Simulation summary

As measured, GaP (wurtzite, P63mc) has a band gap of 2.13 eV (nanostructure, 4 K). HSE06@PBE predicts that a wurtzite gallium phosphide(11-20) slab (7.8 Å film) has a theoretical E_gap of 2.4 eV.

r2SCAN+D3(BJ) gives ordered Ga0.5Al0.5As0.25P0.75 [No. 6] a theoretical E_gap of 1.7 eV.

PBEsol predicts that Ca2Si3B [No. 155] has a theoretical E_gap of 0.0 eV.

Experimentally, As2S3 (phase not stated) has a band gap of 2.5 eV (single crystal, indirect, optical absorption). PBE0@PBE predicts that arsenic(III) sulfide [No. 62] has a theoretical E_gap of 2.4 eV.

PBEsol predicts that LiGaGe [P63mc] has a theoretical E_gap of 0.0 eV.

PBEsol gives an AlScGaN3(110) slab [No. 107] (6.5 Å film) a theoretical E_gap of 1.5 eV.

HSE06@PBE predicts that a 2D sheet of ordered W0.5Mo0.5S1.25Se0.75 [No. 8] (1 layer) has a theoretical E_gap of 2.3 eV.

HSEsol predicts that ordered Li2Zr0.5Ti0.5O3 [No. 5] has a theoretical E_gap of 4.6 eV.